Simulation summary

GFN1-xTB (tight binding) gives beta-silver(I) iodide a volume per atom of 36 Å³ per atom. When it is measured, the volume is 34.03 Å³/atom (diffraction).
PET-MAD-S 1.6 (machine-learned potential) predicts that GeO₄Si in P2₁, no. 4 ((001) biaxial strain, ε = +3%) has a volume per atom of 15 Å³ per atom.
PET-OMat-S (machine-learned potential) predicts that SeTeZn₂ in R3m, no. 160 ((0001) biaxial strain, ε = +1.5%) has a volume per atom of 27 Å³ per atom.
DFT-LDA predicts that Mg₃SSeTe in P3m1, no. 156 has a volume per atom of 27 Å³ per atom.
PET-OMat-S (machine-learned potential) predicts that NbVN2 in P3m1 has a volume per atom of 12 Å³ per atom.
Tersoff (force field) gives C in Ia-3 a volume per atom of 5 Å³ per atom. Experimentally, C (Fd-3m) has a volume of 5.67 Å³/atom (283 K, diffraction).
DFT-LDA gives I₂PPbSc in P6̄m2, no. 187 a volume per atom of 36 Å³ per atom.
r²SCAN gives Ga2ScInN4 in P2/m a volume per atom of 11 Å³ per atom.
GGA-PBEsol predicts that Cl₇Ga₄ in R3̄m, no. 166 (at a pressure of 4 GPa) has a volume per atom of 22 Å³ per atom.
DFT-LDA predicts that β-indium monoselenide in P6₃/mmc, no. 194 has a volume per atom of 28 Å³ per atom.
GGA-PBEsol gives Chevrel-phase LiMo₆Se₈ in R3̄, no. 148 (uniaxially strained by +1% along [11̄00]) a volume per atom of 20 Å³ per atom.
DFT-LDA predicts that rock-salt sodium hydride (uniaxially strained by -2.4% along [001]) has a volume per atom of 13 Å³ per atom. Experiment gives unstrained NaH (Fm-3m) a volume of 14.53 Å³/atom (diffraction).
GGA-PBE gives half-Heusler AuMnSn a volume per atom of 22 Å³ per atom.
PET-MAD-S 1.6 (machine-learned potential) gives GeN₄Si₂ in Pm, no. 6 (uniaxially strained by +0.8% along [100]) a volume per atom of 11 Å³ per atom.
GGA-PBE predicts that hafnium mononitride (HfN) in P6₃/mmc, no. 194 has a volume per atom of 12 Å³ per atom. Experiment gives HfN (Fm-3m) a volume of 11.53 Å³/atom (diffraction).
rigid-ion Morse (force field) predicts that SrCaTi2O6 in Cmcm (-2.25% biaxial strain in the (010) plane) has a volume per atom of 11 Å³ per atom.